First-principles data

Calculations on ZnMnTeO₆ in P3̄1c, #163 with r2SCAN yield an atomic volume of 11 Å3/atom.

With r2SCAN, we obtain for SmRh₃ in Pm3̄m, #221 an atomic volume of 17 Å3/atom.

Calculations on PdCrTe₄ in P2/m, #10 with r2SCAN+rVV10 yield an atomic volume of 25 Å3/atom.

Calculations on strontium bromoiodide in Pnma, #62 with r2SCAN+rVV10 yield an atomic volume of 33 Å3/atom.

With r2SCAN, we obtain for Sn5W8O22 in P63/m an atomic volume of 14 Å3/atom.

Calculations on TaSe₄ in P4/mcc, #124 with r2SCAN yield an atomic volume of 23 Å3/atom.

Calculations on Sc₁₀Ge₃Sb₃ in Amm2, #38 with r2SCAN yield an atomic volume of 22 Å3/atom.

Calculations on disodium dimolybdate in P1̄, #2 with r2SCAN yield an atomic volume of 13 Å3/atom.

With r2SCAN, we obtain for ZnSiAsP in Cc, #9 an atomic volume of 20 Å3/atom.

Calculations on Mg15ZnB144N16 in R3m with r2SCAN yield an atomic volume of 8 Å3/atom.

Calculations on AgZr₇O₁₆ in P1, #1 with PBE0 yield an atomic volume of 11 Å3/atom.

Calculations on Sc₂PdCu in P4/mmm, #123 with r2SCAN yield an atomic volume of 17 Å3/atom.

With r2SCAN+rVV10, we obtain for TiTaSe in P4/nmm, #129 (without spin polarization) an atomic volume of 19 Å3/atom.

Calculations on CoCr2Se4 in C2/m with r2SCAN yield an atomic volume of 19 Å3/atom.

With r2SCAN, we obtain for Ta2GaP in P63/mmc (no spin) an atomic volume of 17 Å3/atom.

With r2SCAN, we obtain for CaCu₁₂ in I4/mmm, #139 an atomic volume of 13 Å3/atom.

Calculations on MgZn₂Se₃ in Cc, #9 with r2SCANh yield an atomic volume of 24 Å3/atom.

With HSE06, we obtain for barium yttrium tantalate in I4/m, #87 an atomic volume of 15 Å3/atom.

With r2SCAN+rVV10, we obtain for ErCoGa in Pnma, #62 an atomic volume of 17 Å3/atom. In experiments on it, the volume is 17.64 Å³/atom (diffraction).

With r2SCAN+rVV10, we obtain for lanthanum tritelluride in Cmcm, #63 (without spin polarization) an atomic volume of 32 Å3/atom.

Calculations on La₄Al₂O₉ in P2₁/c, #14 with r2SCAN+rVV10 yield an atomic volume of 16 Å3/atom.

Calculations on HoAu₃ in Pmmn, #59 with r2SCAN yield an atomic volume of 19 Å3/atom. Experiment gives HoAu3 (Pmmn) a volume of 19.13 Å³/atom (diffraction).

With r2SCAN, we obtain for Co8Rh15ZrS32 in Cm an atomic volume of 17 Å3/atom.

Calculations on ScMoN₂ in C2/m, #12 with r2SCAN yield an atomic volume of 10 Å3/atom.